CdZnSe2 (space group P63mc), P substituting for Se (next to 1 Cd and 3 Zn), under -1.5% of biaxial strain in the (0001) plane (on the ordered crystal's own axes), 1 in 16 by PBEsol => substitutional energy 1.73 eV
cubic Hf<sub>4</sub>C<sub>3</sub>N (space group Pm-3m), P<sub>C</sub> defect, 1-in-12 replacement by PBE => a 4.661 angstrom, mean dopant-site bond length (CN = 6) 2.452 angstrom, per-atom volume change ΔV/V<sub>0</sub> 2.731 %
orthorhombic FeCo<sub>3</sub>B<sub>2</sub>(110) surface (space group Fmm2), 7.3-Å-thick slab by PBE => magnetic moment 0.93 Bohr magnetons per atom
Pd (space group Fm-3m) by LDA => volume per atom 14.2 A^3/atom; vs lab value: volume 14.75 Å³/atom (diffraction)
tetragonal B<sub>2</sub>AlN<sub>3</sub>(100) surface (space group I-4m2), 6.8-Å-thick slab by PBE => surface energy 2.01 J m-2
BN, free-standing 2D crystal by HSE06 => ionisation energy 6.62 eV
Pt3Cd (space group Pm-3m), (111) surface, 4.6 Å film by PBEsol => density of states within about 0.2 eV of the Fermi energy 1.165 states/eV per atom
chalcopyrite CuGaSe<sub>2</sub>(110) surface, 7.9-Å-thick slab by r²SCAN+D3(BJ) (remark: doubtful: it includes the strain energy of another functional's geometry) => surface energy 0.59 J m-2
WS<sub>2</sub>, free-standing 2D crystal by PET-OMat-S (machine-learned potential) => frequency of the highest optical mode at Γ in the computed cell 425.3 cm^-1
rhombohedral SnPS<sub>3</sub> (space group R-3) by PBE0@PBE => calculated energy gap 2.73 eV
trigonal MoSi<sub>2</sub>C<sub>3</sub> (space group P3m1) by r2SCAN => density of states within about 0.4 eV of the Fermi energy 0.259 states/eV per atom
B6As (space group R-3m) by PBEsol => a 6.131 angstrom, c lattice constant 11.85 angstrom; vs lab value: a = 6.142, c = 11.892 Å (rhombohedral, hexagonal axes)
ferroelectric orthorhombic HfO<sub>2</sub>(100) surface, 7.8-Å-thick slab by HSE06@PBE => ionisation energy 8.45 eV
tetragonal RuFe<sub>2</sub>Ni(110) surface (space group P4/mmm), 6.3-Å-thick slab by PBEsol (remark: doubtful: the reference from which the result counts may be unsound) => surface energy 2.50 J m-2
rhombohedral Sc<sub>2</sub>GaAlO<sub>6</sub> (space group R3) by PW91 => ΔH<sub>mix</sub> relative to Sc<sub>3</sub>AlO<sub>6</sub> (R3) and Ga<sub>3</sub>AlO<sub>6</sub> (R3) 9.221 meV per atom
tetragonal SrPbHfTiO<sub>6</sub> (space group I-4) by LDA+U (remark: doubtful) => electron effective mass m* 0.81 m_0
β1-Cu<sub>3</sub>Al (space group Fm-3m), neutral V<sub>Al</sub> defect, Al-rich environment, 32 atoms per supercell by PBEsol (remark: doubtful: it includes the strain energy of another functional's geometry) => E<sub>f</sub> 2.24 eV
orthorhombic Ni<sub>2</sub>InSb (space group Pmn2<sub>1</sub>) by RPBE => density of states within about 0.2 eV of the Fermi energy 0.433 states/eV per atom
triclinic Al<sub>2</sub>TaNbN<sub>4</sub>O<sub>2</sub> (space group P1), neutral V<sub>O</sub> defect (next to 1 Al and 1 Ta), 30-atom supercell, referenced to the pure elements by PBE (remark: doubtful: it includes the strain energy of another functional's geometry) => E<sub>f</sub> 5.71 eV
orthorhombic ZrTiNbN<sub>3</sub> (space group Imm2), neutral V<sub>Zr</sub> defect, periodic cell with 30 atoms by PBEsol => density of states within about 0.4 eV of the Fermi energy 0.364 states/eV per atom
TiWCN (space group P3m1) by MACE-MPA-0 (machine-learned potential) => elastic stiffness constant C<sub>44</sub> 23.36 GPa, ν<sub>H</sub> 0.382
MgCd4Se3Te2 (space group R3m) by PBE => calculated minimum vertical band gap 0.409 eV
rhombohedral ZnAl(11-20) surface (space group R-3m), 8.6-Å-thick slab by PBE => WF 4.00 eV
WMo3N4 (space group Cm), V substituting for W (site 1 of 2), 1 in 4 by r2SCAN => substitutional energy -1.78 eV
trigonal In<sub>5</sub>GaN<sub>6</sub> (space group P31m) by PBEsol => crystal density 6.839 g/cm^3, mean nearest-neighbour distance 2.067 angstrom, a 6.024 angstrom, c lattice constant 5.623 angstrom, average nearest-neighbor distance around In (CN = 4) 2.158 angstrom
Zr<sub>2</sub>SSe<sub>2</sub>Te, free-standing 2D crystal by HSEsol => calculated energy gap 0.66 eV
rhombohedral TiRh(11-20) surface (space group R-3m), 5.9-Å-thick slab by vdW-DF-cx (remark: doubtful: it includes the strain energy of another functional's geometry) => surface energy 2.16 J m-2
tetragonal GeHf<sub>2</sub>SnO<sub>8</sub> (space group P-4m2) by MACE-MPA-0 (machine-learned potential) => formation enthalpy -2.53 eV per atom
SnGeTi2O8 (space group #143) by r2SCAN (remark: doubtful: the cell and its end members may not have kept one structure) => ΔH<sub>mix</sub> relative to GeTiO<sub>4</sub> (P312) and SnTiO<sub>4</sub> (P312) 1.143 meV per atom
monoclinic CaMgH<sub>4</sub> (space group P2<sub>1</sub>/m) by SCAN => hole effective mass m<sub>h</sub>* harmonically averaged over directions 1.010 m_0
rhombohedral NaNbO<sub>3</sub> (space group R3m) by AM05 => calculated energy gap 2.29 eV; vs lab value: NaNbO3 (Pbcm): band gap 3.28 eV (approximate)
NaSb3F10 (space group P63), As substituting for Sb, 1 in 6 by PBE => calculated largest E<sub>g</sub> near the Fermi energy 4.914 eV, calculated electronic gap between occupied and empty levels 4.914 eV; vs lab value: undoped NaSb3F10 (P63): band gap 5.0 eV